According to PET-OMAD-S (machine-learned potential), InGaPSb (Pm) (-0.75% uniaxial strain along [100]) has an atomic volume of 27 A^3/atom.
At the GGA-PBEsol level, orthorhombic ScBa$_2$TaO$_6$ (Amm2) (remark: doubtful) shows a m$_e$* of 0.51 m₀.
At the rSCAN level, MgCdO2 (P4/mmm) shows a calculated lowest direct band-gap energy E$_{dir}$ of 2.748 eV.
At the GGA-PBEsol level, Au2AgIn (Pmm2) shows a calculated energy band gap of 0.0 eV.
At the rev-vdW-DF2 level, monoclinic MoSn$_2$S$_6$ (C2/m) ((001) in-plane biaxial strain of -2.4%) shows a maximum first-shell Sn–neighbour separation r$_{max}$ of 2.646 Å and a strain along the (001) plane normal of 1.224 %.
At the DFT-LDA level, AlN (-1% uniaxial strain parallel to [11-20]) (remark: without LO-TO splitting) shows a highest phonon wavenumber at q = 0 (without LO–TO splitting) of 736 1/cm. As measured, AlN (F-43m) has a highest zone-centre phonon of 646 cm⁻¹ (film, infrared spectroscopic ellipsometry).
According to rev-vdW-DF2, Sn7PbO8 (Cm) has an atomic volume of 18 A^3/atom.
At the GGA-PBEsol level, In3GaSbBi3 (Pmm2) (+0.5% uniaxial strain along [100]) shows a maximum first-shell Bi–neighbour separation r$_{max}$ of 3.135 Å and a mean transverse strain ε$_{trans}$ of -0.196 %.
According to r2SCAN+D3(BJ), α-AsS (+5.4% [010]/[001] shear strain) has an average nearest-neighbor distance of 2.238 Å, a minimum first-shell coordination distance d$_{min}$ of S of 2.236 Å and a maximum first-shell S–neighbour separation r$_{max}$ of 2.255 Å.
According to DFT-LDA, 1:2 ordered perovskite Ba$_3$CaTa$_2$O$_9$ (remark: doubtful: it includes the strain energy of another functional's geometry) has a ΔE$_f$ of -3.4 eV atom⁻¹.
According to r²SCAN, a sheet of PtSe (at the lattice parameters of PtTe) has a density of states within about 0.2 eV of the Fermi energy of 0.685 states/eV per atom.
At the r²SCAN level, monoclinic CdSn$_5$S$_6$ (Pm) shows a harmonic average of the effective mass of holes over crystal directions of 0.337 m₀.